{"compound": "triclinic CaAg2PbSSe3", "space_group": "#1", "method": "r2SCAN", "DOS within ~0.2 eV of E_F [states/eV per atom]": 0.454}
{"compound": "L10 FeNi", "space_group": "#123", "system": "+2.4% strain along the [001] axis, no transverse cell relaxation", "method": "WC", "DOS within ~0.2 eV of E_F [states/eV per atom]": 0.647, "Fermi velocity averaged over the Fermi surface [10⁵ m/s]": 4.462, "spin polarisation near the Fermi level [%]": -30.05, "maximum local spin moment [Bohr magnetons]": 2.579, "measured": "unstrained FeNi (alloy, Fm-3m): ordered moment 2.6 μB (for Fe, neutron diffuse scattering)"}
{"compound": "rhombohedral Bi2RuAlO6", "space_group": "#148", "system": "+1.5% biaxial (0001) strain at constant perpendicular cell length", "method": "revTPSS", "DOS within ~0.2 eV of E_F [states/eV per atom]": 0.434, "spin polarisation near the Fermi level [%]": -96.99, "maximum local spin moment [Bohr magnetons]": 0.731}
{"compound": "orthorhombic Ta3VNi2", "space_group": "#42", "method": "LDA", "DOS within ~0.2 eV of E_F [states/eV per atom]": 1.118}